First-principles data

r2SCAN+rVV10 run on HfSnS4 in C2/m finished: calculated energy band gap = 0.2 eV
MACE-MPA-0 (machine-learned potential) run on yttrium lutetium aluminum oxide YLuAl₂O₆ in R32 finished: heat of formation = -3.4 eV/atom
r2SCAN run on zinc-blende SiC(1 1 0), 12.4-Å-thick slab passivated with hydrogen finished: ionisation energy = 5.3 eV
rev-vdW-DF2 run on galena (PbS) finished: GH = 29.93 GPa, VRH Young's modulus = 75.33 GPa, C11 = 124.3 GPa, C12 = 15.76 GPa, C44 = 19.63 GPa, Poisson's ratio (Voigt–Reuss–Hill average) = 0.258; vs measured: shear modulus = 32.6 GPa (galena), Young's modulus = 68.95 GPa (polycrystal, PECS sintered, resonant ultrasound spectroscopy), C11 = 127 GPa (rock salt, 300 K), C12 = 29.8 GPa (300 K), C44 = 24.8 GPa (galena, single crystal, 298 K), Poisson's ratio = 0.28 (300 K, ultrasonic pulse-echo)
PBE run on thortveitite-type In₂Si₂O₇(1 1 0), 5.2 Å thin film finished: ionisation energy = 7.2 eV
PBEsol run on hcp Ni(0001), 4.1 Å thin film (remark: doubtful: it includes the strain energy of another functional's geometry) finished: surface energy = 2.2 J/m^2; vs measured: Ni (Fm-3m): mean surface energy = 2.28 J/m² (solid-vapor surface)
LDA run on Ga₂SeS, neutral S antisite on the Se site in a sheet, 32-site supercell, all Δμ = 0 relative to the elemental phases (remark: doubtful: it includes the strain energy of another functional's geometry) finished: defect formation enthalpy ΔHf = -0.3 eV
PET-MAD-S 1.6 (machine-learned potential) run on Si₄Sn₃Ge in Pm finished: bulk modulus = 61 GPa
PBE run on Ga₂AsSb(0 1 0) in Pmc2₁, 21.9 Å thin film finished: nearest-neighbor distance averaged over all atoms = 2.545 angstrom, slab thickness between the outermost nuclei = 20.02 angstrom, shortest nearest-neighbor distance = 2.496 angstrom
PBE run on CdCl2 in R-3m, sheet, 2 layers finished: CBM depth below vacuum = 4.2 eV
MACE-MPA-0+D3(BJ) (machine-learned potential) run on alpha-quartz SiO₂ finished: average volume per atom = 13 A^3/atom; vs measured: volume = 12.62 Å³/atom (diffraction)
PBE+D3(BJ)+SOC run on Cd₂AsI in P3m1, isolated sheet, number of layers: 1 finished: calculated energy band gap = 0.2 eV
optB88-vdW run on SiGe₃C₂O₄ in C2 (remark: doubtful: it includes the strain energy of another functional's geometry) finished: heat of formation = -0.9 eV/atom
PBE run on GeSi₅(1 0 0) in Imm2, 7.8-Å-thick slab passivated with hydrogen finished: E_surf with the bulk solid and H₂ molecules as reference states = 0.169 J/m^2
PBE run on niobium germanide NbGe₂ in P3₂12, neutral Nb antisite on the Ge site, 27-atom simulation cell (remark: doubtful: the average over energy may be far from the value at the Fermi level itself, and can even change the other way) finished: N(E) within ~0.4 eV of EF = 0.405 states/eV per atom
PBE run on In₃Al₄P₄As₃ in Cm, Te-for-As substitution (site 3 of 3), substitution level 1/9 finished: unit-cell edge length a = 7.117 angstrom, cell length b = 4.112 angstrom, c = 23.71 angstrom, mean dopant-site bond length (CN = 4) = 2.734 angstrom, lattice volume change on a per-atom basis = 1.583 %